Computed values

[DFT-PBEsol] ScAl5N6 (P3m1, no. 156), +1.5% biaxial strain parallel to (0001) (remark: without LO-TO splitting): highest-frequency Γ mode without LO–TO splitting = 815 cm-1
[GFN1-xTB (tight binding)] zinc blende gallium arsenide (remark: without LO-TO splitting): highest-frequency Γ mode without LO–TO splitting = 213 cm-1; vs experiment: highest zone-centre phonon = 269.1 cm⁻¹ (polycrystal, 295 K, micro-Raman)
[rev-vdW-DF2] Sn3Ge2Pb (I-4m2, no. 119) (remark: without LO-TO splitting): highest-frequency Γ mode without LO–TO splitting = 197 cm-1
[DFT-PBEsol] WMo3C4 (P-6m2) (remark: without LO-TO splitting): highest-frequency Γ mode without LO–TO splitting = 695 cm-1
[DFT-PBEsol] NaCdTeI (R3m, no. 160) (remark: without LO-TO splitting): highest-frequency Γ mode without LO–TO splitting = 148 cm-1
[DFT (r2SCAN)] magnesium orthostannate (Pbam, no. 55) (remark: without LO-TO splitting): highest-frequency Γ mode without LO–TO splitting = 704 cm-1
[DFT-PBEsol] ZrTi2GeO8 (I-4, no. 82), in the unit cell of Hf2ZrGeO8 (remark: without LO-TO splitting): highest-frequency Γ mode without LO–TO splitting = 690 cm-1
[MACE-MPA-0 (machine-learned potential)] bismuth niobate (C2/c, no. 15), +1% biaxial strain parallel to (001) (remark: without LO-TO splitting): highest-frequency Γ mode without LO–TO splitting = 715 cm-1; vs experiment: unstrained BiNbO4 (Pnna): highest zone-centre phonon = 894 cm⁻¹ (powder, Raman scattering at room temperature)
[DFT (r2SCAN)] Ga3AlNSb3 (Pmm2, no. 25) (remark: without LO-TO splitting): highest-frequency Γ mode without LO–TO splitting = 363 cm-1
[hybrid DFT (HSE06)] Lu2ZrRh (P4/mmm, no. 123), in the unit cell of Hf2ZrRh (remark: without LO-TO splitting): highest-frequency Γ mode without LO–TO splitting = 160 cm-1
[DFT (r2SCAN)] BeCd2Te3 (P3m1, no. 156) (remark: without LO-TO splitting): highest-frequency Γ mode without LO–TO splitting = 472 cm-1
[DFT-PBEsol] Cs2YbCl4 (I4/mmm), -0.75% biaxial strain in the (001) plane (remark: without LO-TO splitting): highest-frequency Γ mode without LO–TO splitting = 265 cm-1
[DFT (r2SCAN)] InGaAs2 (P3m1, no. 156) (remark: without LO-TO splitting): highest-frequency Γ mode without LO–TO splitting = 267 cm-1
[DFT (LDA)] Cd3ZnSe4 (I-42m, no. 121) (remark: without LO-TO splitting): highest-frequency Γ mode without LO–TO splitting = 219 cm-1
[DFT (r2SCAN)] Cd2SnSiAs4 (I-4, no. 82) (remark: without LO-TO splitting): highest-frequency Γ mode without LO–TO splitting = 371 cm-1
[PBEsol+D3] LiSrAs (P-6m2) (remark: without LO-TO splitting): highest-frequency Γ mode without LO–TO splitting = 418 cm-1